Computed values

Calculations on GaSiP (No. 160) with PBEsol yield an electron effective mass of 0.32 m_e.
Calculations on ScPt2Cd (P4/mmm) with r2SCAN (remark: doubtful: differences from other cells or methods may come from unequal k-meshes, smearings or other settings) yield a shear modulus (Hill average) of 44.73 GPa, a Young's modulus (Hill average) of 122.5 GPa, an elastic constant C11 of 193.5 GPa, an elastic constant C12 of 117.4 GPa, an elastic constant C13 of 145.8 GPa and an elastic constant C33 of 218.5 GPa.
Calculations on FeAl5 (No. 189) with RPA@PBEsol (remark: doubtful: it includes the strain energy of another functional's geometry) yield a formation energy of -0.08 eV/atom.
Calculations on ZrPt2S3Se3 (No. 156) with rVV10 yield an elastic constant C44 of 20.78 GPa and a Poisson's ratio (Hill average) of 0.231.
With PET-OMat-S (machine-learned potential), we obtain for RuTiTaO6 (P42nm) a lowest optical phonon at the zone centre (negative if imaginary) of 56.38 cm⁻¹.
Calculations on ordered Cd0.5Hg0.5O (No. 129) with PBEsol+SOC yield a calculated band gap of 0.00 eV.
With PBEsol, we obtain for CaBi2SnO6 (No. 187) an electron effective mass of 0.98 m_e.
Calculations on NaS (No. 64) (+0.75% [100]/[010] shear strain) with HSE06 yield an electron effective mass of 0.62 m_e.
With SevenNet-0 (machine-learned potential), we obtain for MnNi6Ga (No. 123) (-2.4% uniaxial strain parallel to [001]) an energy relative to the unstrained cell of 1.460 meV/atom and a uniaxial stress, positive in tension of -1.669 GPa.
With r2SCAN, we obtain for ordered ZnGeAs0.5PSb0.5 (No. 1) a formation energy of -0.18 eV/atom.
Measurements on TiCo3 (Pm-3m) find a volume of 11.80 Å³/atom (diffraction). With PBEsol, we obtain for TiCo3 (No. 225) a volume of 11.4 Å³/atom.
Calculations on Zr5NbC5 (C2/m) (-0.75% uniaxial strain along [001]) with r2SCAN yield a density of states within about 0.4 eV of the Fermi level of 0.315 states/eV per atom, an energy relative to the unstrained cell of 0.891 meV/atom and a uniaxial stress, positive in tension of -2.741 GPa.